- SiC (space group P3m1, trigonal), [1-100] axis strained uniaxially by +1%: HSE06 calculated E_g^dir 3.293 eV [experimental value: unstrained SiC (3C, F-43m): smallest direct gap = 5.8 eV (X5v-X1c critical point transition, assigned with band calculation, reflectivity)]
- rock-salt BaS (space group Fm-3m), +1.5% biaxial strain in the (111) plane: GW (G0W0 from PBE) calculated E_g^dir 3.645 eV [experimental value: unstrained BaS (NaCl structure, Fm-3m): smallest direct gap = 3.94 eV (2 K, at X)]
- alpha-LiAlO2 (space group R-3m), +3.38% shear strain between [0001] and [1-100]: HSE06@PBE calculated E_g^dir 8.326 eV
- ordered Sc0.5In0.5N (space group R3m, rhombohedral): PBE calculated E_g^dir 1.385 eV
- AlBNAs (space group R3m, rhombohedral), uniaxial [0001] strain of -3%, laterally clamped: HSE06 calculated E_g^dir 1.775 eV
- ScInGaN3 (space group P3m1, trigonal): GW (G0W0 from LDA) calculated E_g^dir 2.755 eV
- wurtzite ZnSe (space group P63mc, hexagonal): PBE calculated E_g^dir 1.202 eV [experimental value: band gap = 2.8 eV (wurtzite)]
- ordered AlP0.5Sb0.5 (space group P-4m2, tetragonal): GW (G0W0 from LDA) calculated E_g^dir 1.026 eV
- naquite (FeSi), pressure: 12 GPa: PBE0 (remark: doubtful) calculated E_g^dir 1.849 eV [experimental value: FeSi (P213) at ambient pressure: smallest direct gap = 0.08 eV (single crystal, 4.2 K, infrared reflectivity and THz spectroscopy)]
- cubic perovskite CsCdF3 (space group Pm-3m), +2% biaxial strain in the (001) plane, other dimensions held: rSCAN calculated E_g^dir 5.083 eV
- rocksalt CsBr: GW (G0W0 from PBE) calculated E_g^dir 6.977 eV [experimental value: CsBr (Pm-3m): band gap = 7.3 eV]
- rhombohedral AlF3, pressure: 5 GPa: LDA calculated E_g^dir 8.618 eV [experimental value: AlF3 (R-3c) at ambient pressure: band gap = 11.0 eV (approximate value)]
- NaScS2 (space group R-3m, rhombohedral): HSE06 calculated E_g^dir 3.712 eV
- LiF, pressure: 6 GPa: GW (G0W0 from PBEsol) calculated E_g^dir 14.22 eV [experimental value: LiF (rock salt, Fm-3m) at ambient pressure: band gap = 13.7 eV (mostly low-temperature values)]
- GaAs, -1.5% (111) biaxial strain: PBE calculated E_g^dir 0.267 eV [experimental value: unstrained GaAs (zincblende, F-43m): band gap = 1.42 eV (300 K, spectroscopic ellipsometry)]
- zinc-blende GaP (space group F-43m), -0.8% biaxial strain in the (001) plane: HSE06@PBE calculated E_g^dir 2.855 eV [experimental value: unstrained GaP (F-43m): smallest direct gap = 2.78 eV (E0 end point of the alloy series)]
- rutile SnO2, -1% (001) biaxial strain: HSE06+D3(BJ) calculated E_g^dir 2.862 eV [experimental value: SnO2 (P42/mnm): band gap = 3.5 eV (n-type electrode)]
- Rb2NaRhF6 (space group Fm-3m, cubic): LDA calculated E_g^dir 1.762 eV
- Al3PSb2 (space group Imm2, orthorhombic): LDA calculated E_g^dir 0.797 eV
- GaBP2 (space group P-4m2, tetragonal): HSE06@PBE calculated E_g^dir 1.411 eV
- brucite-type H2CdO2: GW (G0W0 from PBEsol) calculated E_g^dir 3.805 eV
- ordered Mg0.5Zn0.5O (space group R-3m, rhombohedral), +1.5% (0001) biaxial strain: HSE06@PBE calculated E_g^dir 4.661 eV [experimental value: Mg0.5Zn0.5O (alloy, P63mc): band gap = 4.5 eV (film)]
- Al4AsBi3 (space group P-4m2, tetragonal), at the lattice parameters of Al4AsSb3: rSCAN calculated E_g^dir 0.653 eV
- zincblende BeS (space group F-43m, cubic): HSEsol calculated E_g^dir 6.791 eV
- CaC2-I: GLLB-SC calculated E_g^dir 4.103 eV
- rutile MgF2 (space group P42/mnm, tetragonal), pressure: 6 GPa: GW (G0W0 from PBE) calculated E_g^dir 11.74 eV [experimental value: MgF2 (P42/mnm) at ambient pressure: band gap = 12.0 eV]
- NaNCO (space group R3m, rhombohedral), +2.4% (0001) biaxial strain: LDA calculated E_g^dir 4.449 eV
- zinc-blende ZnS (space group F-43m), -2% biaxial strain in the (001) plane: HSE06 calculated E_g^dir 3.507 eV [experimental value: unstrained ZnS (zincblende, F-43m): band gap = 3.66 eV (300 K, direct)]
- rhombohedral CdSnO3: GLLB-SC calculated E_g^dir 2.994 eV [experimental value: band gap = 3.07 eV (ilmenite)]
- antifluorite Na2Se: HSE06@PBE calculated E_g^dir 2.961 eV
- B2AsSb (space group P-4m2, tetragonal): LDA calculated E_g^dir 0.885 eV
- zincblende BAs, +3% (001) biaxial strain: GLLB-SC calculated E_g^dir 3.112 eV [experimental value: unstrained BAs (F-43m): smallest direct gap = 4.12 eV (298 K, ellipsometry)]